Calculated properties

[AM05] AsCrRh(10-10) (P-62m), 5.5 Å film (remark: not the ground state): density of electronic states g(E) within roughly 0.2 eV on either side of the Fermi level = 0.755 states/eV per atom, spin polarization ratio near the Fermi energy = 32.94 %, maximum atom-resolved spin moment = 3.602 Bohr magnetons
[r²SCAN] Al7NiTi4(001) (Immm), 12.0 Å film: density of electronic states g(E) within roughly 0.2 eV on either side of the Fermi level = 0.656 states/eV per atom
[r²SCAN] Co3Ga2Ge2 (Immm): density of electronic states g(E) within roughly 0.2 eV on either side of the Fermi level = 0.476 states/eV per atom
[r²SCAN] NbTi5Zn6(001) (Immm), 17.8 Å film: density of electronic states g(E) within roughly 0.2 eV on either side of the Fermi level = 0.595 states/eV per atom, spin polarization ratio near the Fermi energy = 1.12 %, maximum atom-resolved spin moment = 1.322 Bohr magnetons
[r²SCAN] YbFe4Ge2 (P42/mnm), (100) surface, 7.1 Å film (remark: 4f moments left out): density of electronic states g(E) within roughly 0.2 eV on either side of the Fermi level = 0.804 states/eV per atom, spin polarization ratio near the Fermi energy = -35.94 %, maximum atom-resolved spin moment = 2.712 Bohr magnetons
[HSE] rock-salt neptunium monoselenide: density of electronic states g(E) within roughly 0.2 eV on either side of the Fermi level = 1.020 states/eV per atom, spin polarization ratio near the Fermi energy = 59.22 %, maximum atom-resolved spin moment = 3.603 Bohr magnetons; vs experiment: ordered moment = 1.3 μB (for Np)
[GGA-PBEsol] Ta3Ru (Fm-3m), (110) surface, 6.8 Å film: density of electronic states g(E) within roughly 0.2 eV on either side of the Fermi level = 1.073 states/eV per atom
[r²SCAN] CaSnZn(110) (F-43m), 4.7 Å film (remark: doubtful): density of electronic states g(E) within roughly 0.2 eV on either side of the Fermi level = 0.357 states/eV per atom
[HSE] SrZn2Ge2 (P4/nmm), (100) surface, 4.3 Å film (remark: doubtful): density of electronic states g(E) within roughly 0.2 eV on either side of the Fermi level = 0.468 states/eV per atom
[r²SCAN] CrNi4(110) (I4/m), 3.9 Å film: density of electronic states g(E) within roughly 0.2 eV on either side of the Fermi level = 1.744 states/eV per atom
[SG4] AlInZr2(110) (Pmmm), 5.0 Å film: density of electronic states g(E) within roughly 0.2 eV on either side of the Fermi level = 1.312 states/eV per atom
[HISS] CoIr8 (I4/mmm): density of electronic states g(E) within roughly 0.2 eV on either side of the Fermi level = 0.674 states/eV per atom
[GGA-PBEsol] Mg4IrPtSi2 (P-6m2), (11-20) surface, 6.3 Å film: density of electronic states g(E) within roughly 0.2 eV on either side of the Fermi level = 0.451 states/eV per atom
[r²SCAN] HfPdCu, (110) film, about 7 Å thick, with Zn for the outermost Cu: density of electronic states g(E) within roughly 0.2 eV on either side of the Fermi level = 0.573 states/eV per atom
[HSE] B6Nb2Sc(10-10) (P6/mmm), 4.6 Å film: density of electronic states g(E) within roughly 0.2 eV on either side of the Fermi level = 0.340 states/eV per atom
[GGA-PBEsol] HfN2Zr3(010) (Amm2), 7.6 Å film: density of electronic states g(E) within roughly 0.2 eV on either side of the Fermi level = 0.743 states/eV per atom